compound	symmetry	case	method	remark	result	lab value
Pb3C2Ge	P3m1	at 3 GPa	PBEsol+SOC	-	average DOS within approximately ±0.4 eV of the Fermi level 0.248 states/eV per atom	-
Sn3MoS8	R-3m	(0001) biaxial strain, ε_∥ = +2.4%, ε_⊥ = 0	PW91	-	average DOS within approximately ±0.4 eV of the Fermi level 0.484 states/eV per atom	-
CuInO	C2/c	-	DFT (LDA)	doubtful: the average over energy may be far from the value at the Fermi level itself, and can even change the other way	average DOS within approximately ±0.4 eV of the Fermi level 0.207 states/eV per atom	-
SnVSe4	P2/m	-	PBE+D3(BJ)	-	average DOS within approximately ±0.4 eV of the Fermi level 0.545 states/eV per atom; largest single-site spin moment (m_max) 0.968 μ_B	-
NbTa2VO8	Cmm2	(001)-plane biaxial strain: +1%	DFT (LDA)	-	average DOS within approximately ±0.4 eV of the Fermi level 0.445 states/eV per atom; degree of spin polarisation around E_F 23.07 %; largest single-site spin moment (m_max) 1.919 μ_B	-
ordered Zr0.25Ti0.75Si	Cmc21	(100)-plane biaxial strain: +1.5%	DFT-r2SCAN	-	average DOS within approximately ±0.4 eV of the Fermi level 0.373 states/eV per atom; strain energy 5.995 meV/atom; average in-plane normal stress (+ tensile, − compressive) 4.000 GPa	-
Nb3Sn3C4Ge2	P3m1	-	DFT (LDA)	-	average DOS within approximately ±0.4 eV of the Fermi level 0.493 states/eV per atom	-
Pd3RuSi8	C2/m	at 4.5 GPa	revTPSS	-	average DOS within approximately ±0.4 eV of the Fermi level 0.221 states/eV per atom	-
ReMo3S8	P-6m2	-	PBE+D3(BJ)	-	average DOS within approximately ±0.4 eV of the Fermi level 0.256 states/eV per atom; degree of spin polarisation around E_F 7.88 %	-
VO2	I4/m	-	DFT-PBE	-	average DOS within approximately ±0.4 eV of the Fermi level 0.492 states/eV per atom; largest single-site spin moment (m_max) 1.021 μ_B	-
NbTaZrHfS8	P2/m	-	r²SCAN+rVV10	doubtful	average DOS within approximately ±0.4 eV of the Fermi level 0.356 states/eV per atom	-
Co	Fm-3m	ferromagnetic configuration	DFT-PBE	-	average DOS within approximately ±0.4 eV of the Fermi level 1.116 states/eV per atom; degree of spin polarisation around E_F -61.85 %; largest single-site spin moment (m_max) 1.680 μ_B	Co (cubic close-packed (fcc), nanocrystalline, Fm-3m): ordered moment = 1.8 μB (film, 21.6 nm, for Co, 300 K, SQUID magnetometry)